Simulation summary

[hybrid DFT (HSE06)] α-Mg₃Bi₂: bulk modulus calculated with the HSE06 hybrid functional = 41 GPa, G_HSE06 = 15 GPa, Young's modulus E from the HSE06 hybrid functional = 40 GPa [experiment: bulk modulus = 38.4 GPa (resonant ultrasound spectroscopy), shear modulus = 13.4 GPa (resonant ultrasound spectroscopy), Young's modulus = 36 GPa (by resonant ultrasound spectroscopy)]
[hybrid DFT (HSE06)] Sr₃Al₃Ge₂SbO₁₄ (space group P321, trigonal): bulk modulus calculated with the HSE06 hybrid functional = 107 GPa, G_HSE06 = 51 GPa, Young's modulus E from the HSE06 hybrid functional = 132.4 GPa